Simulation summary

VSbO4Se [P1] by r2SCAN+U+rVV10 → largest atomic magnetic moment 1.54 μB, μ_0M 0.00 T, energy change from FM to the most stable non-FM ordering -4 meV per magnetic atom
TaInF8 [P21/c] by r2SCAN+rVV10 → volume per atom 14.1 A^3/atom
Bi2B9SeS8 [P-3m1] by HSE06 hybrid DFT → computed direct band gap 0.50 eV
SrC2 [Pa-3] by r2SCAN+rVV10 → volume per atom 19.3 A^3/atom [observed: SrC2 (I4/mmm): volume 19.09 Å³/atom (diffraction)]
Hg3B2H8Te2 [I213] by r2SCAN+rVV10 → volume per atom 15.6 A^3/atom
Gd2PdAuSe5 [C2/m] by r2SCAN+rVV10 → volume per atom 27.3 A^3/atom
(AsF3)(BF3) [P21/c] by r2SCAN meta-GGA → volume per atom 14.9 A^3/atom
RuSF2 [P21/c] by r2SCAN+rVV10 → volume per atom 14.2 A^3/atom
Mg3CaTe4 [P4/mmm], start: r²SCAN by G0W0@r2SCAN → G0W0-corrected r2SCAN minimum direct band gap 2.06 eV, difference between the direct and fundamental band gaps (G0W0 from r2SCAN) 0.46 eV
MnCo5Al6 [Cmmm] by r2SCAN meta-GGA → computed band gap E_g 0.00 eV
MnMgBaN2 [P4/nmm] by HSE06 hybrid DFT → computed direct band gap 0.82 eV
GaMn2Si [P4mm] by r2SCAN meta-GGA → volume per atom 13.8 A^3/atom
Th2Ag2N2TeSe (103) surface [P4/nmm] by r2SCAN meta-GGA → surface formation energy 0.82 J/m^2
NbLi4O5 [P-1] by HSE06 hybrid DFT → computed band gap E_g 2.21 eV
CaSn(CO3)2 [P21] by r2SCAN meta-GGA → enthalpy of formation -1.88 eV per atom
Y5Pt2Bi [I4/mcm] by r2SCAN meta-GGA → B_0 68 GPa
TcNaPO5 [P321] by HSE06 hybrid DFT → computed direct band gap 3.05 eV, ρ 3.67 g/cc, energy relative to competing phases 78 meV per atom
NiTaN2 [C2/m] by r2SCAN meta-GGA → enthalpy of formation -0.64 eV per atom
Pt5NiSr3 [P-3m1] by r2SCAN meta-GGA → ρ 12.41 g/cc, energy relative to competing phases 27 meV per atom, cohesive energy of the solid 5.07 eV per atom, density of states at the Fermi level 0.71 per eV per atom
Zn3Be3P4 [P-43m] by r2SCAN meta-GGA → shear modulus μ 43 GPa, E 109 GPa
Bi2O3 [Pnma] by HSE06 hybrid DFT → computed direct band gap 2.52 eV [observed: Bi2O3 (β, tetragonal, P-421c): band gap 2.58 eV]
GaZnPt4Mn2 [P4/mmm] by r2SCAN meta-GGA → ρ 14.60 g/cc, energy relative to competing phases 16 meV per atom, cohesive energy of the solid 4.89 eV per atom, density of states at the Fermi level 0.22 per eV per atom
Ru2TiTe6 [Pnnm], spin-paired calculation by r2SCAN+rVV10 → ρ 7.41 g/cc, cohesive energy of the solid 4.05 eV per atom, density of states at the Fermi level 0.53 per eV per atom
V2AgAl [P4/nmm] by r2SCAN meta-GGA → enthalpy of formation -0.20 eV per atom
CoMnGe2 [P21/m] by r2SCAN meta-GGA → net spin moment 1.01 μB/atom
Ba2AgP2O8 [P21/c] by r2SCAN meta-GGA → B_0 46 GPa
Ba4BiFe5O13 [P63mc] by HSE06 hybrid DFT → computed band gap E_g 2.73 eV
NiCo5 [P-62m] by r2SCAN meta-GGA → volume per atom 10.6 A^3/atom
Sn2FeGe [P3] by r2SCAN meta-GGA → enthalpy of formation 0.08 eV per atom
VTi2Sc2NaN6 [P-3m1], double counting: fixed, bands: r2scan, kelvin: 600 by r2SCAN+DMFT at 600 K with a fixed double counting, paramagnetic → DMFT bandgap E_g in the PM phase 0.0 eV, max. long-lived local moment m_z (DMFT, PM phase) 0.41 μB, maximum DMFT instantaneous local moment √⟨m_z²⟩ 1.79 μB
SrZr2VN5 [Pnma] by r2SCAN meta-GGA → net spin moment 0.00 μB/atom
TiIrAs [Pnma] by r2SCAN+rVV10 → volume per atom 15.0 A^3/atom